Computed values

Compound	Space group	Theory	Remark	net magnetization [μB per atom]	measured
LuOsB4	Cmmm	r²SCAN	-	0.00	-
LuPaTc2	Fm-3m	PBEsol	-	0.00	-
AgMg2InS4	Cm	r²SCAN	-	0.00	-
Ba2SrSc2O6	I4/mmm	r²SCAN	-	0.00	-
CoRh2Zn	Pmc2_1	r²SCAN	the magnetic order is undecided	0.00	-
Li2CuO2	C2/m	r²SCAN	-	0.00	Li2CuO2 (Immm): saturation moment per atom 0.198 μB (single crystal, in a saturating field, 1.45 K, pulsed-field magnetization to 60 T)
ordered Zr0.75Ti0.25O2	P1	r²SCAN	-	0.00	-
CsTlO2	R-3m	r²SCAN	-	0.00	-